- AgAl (P-6m2), Pd substituting for Ag, 12.5% Pd: LDA DOS within ~0.4 eV of E_F 0.239 states/eV per atom
- ZrMoS4 (Cm), sheet, 2 layers: PBE+D3(BJ) DOS within ~0.2 eV of E_F 0.552 states/eV per atom
- antifluorite Li2S(1 1 0), 4.0 Å slab: r²SCAN γ_surf 0.54 J/m^2
- PtCdF6 (R-3), neutral F interstitial (F_{i}), 32 atoms per supercell: r²SCAN net spin magnetic moment per cell 1 Bohr magnetons, highest spin moment of any atom 0.156 Bohr magnetons
- Li4PdCdIn2 (R3m), Zn substituting for Cd, 1 in 4: PBE unit-cell parameter a 4.627 Å, c-axis length 22.79 Å, average distance from the dopant site to its 14 nearest neighbors 3.022 Å, ΔV/V (per-atom volumes) -1.566 %
- FeCo(0 1 0) (P21/m), 16.0 Å slab: PW91 work function 4.82 eV
- InGaAl2O6 (R3), Pb substituting for In, 1 in 4: TPSS net spin magnetic moment per cell 0.926 Bohr magnetons, highest spin moment of any atom 0.231 Bohr magnetons
- SrSe (Fm-3m), neutral missing Se atom (V_{Se}), 32 atoms per supercell: r²SCAN (remark: doubtful) net spin magnetic moment per cell 0.000 Bohr magnetons
- ordered AlAs0.25P0.75 (P-43m): PBEsol+D3(BJ) bulk modulus 88 GPa
- B4P3N (P-43m): SevenNet-l3i5 (machine-learned potential) isotropic shear modulus μ (Hill approximation) 125.0 GPa, Young's modulus E in the Hill approximation 296.7 GPa, largest normal-mode wavenumber at the simulation cell's Brillouin-zone center 917.1 cm-1, mixing enthalpy with respect to F-43m BN and F-43m BP 330.6 meV atom⁻¹, Poisson's ratio (Hill) 0.187, estimated Vickers hardness (empirical correlation) 18.88 GPa
- HfZrN2 (P-3m1): PBEsol unit-cell parameter a 3.141 Å, c-axis length 10.83 Å
- antiperovskite InSc3N (Pm-3m): r²SCAN V/N 17.7 Å³/atom [expt.: volume = 17.60 Å³/atom (diffraction)]
- NiCoFe(1 1 0) (I4mm), 8.7 Å slab: PBE work function 4.31 eV
- 1T-CrTe2: r²SCAN+rVV10 net spin moment 0.85 μ_B/atom [expt.: saturation moment per atom = 0.5667 μB]
- Ru3Mo (Fm-3m): MACE-MPA-0 (machine-learned potential) (remark: doubtful: the cell and its end members may not have kept one structure) mixing energy relative to Mo and Ru in the Im-3m structure -41.70 meV atom⁻¹
- GaAl2NP2 (P3m1): PBEsol unit-cell parameter a 3.644 Å, c-axis length 8.969 Å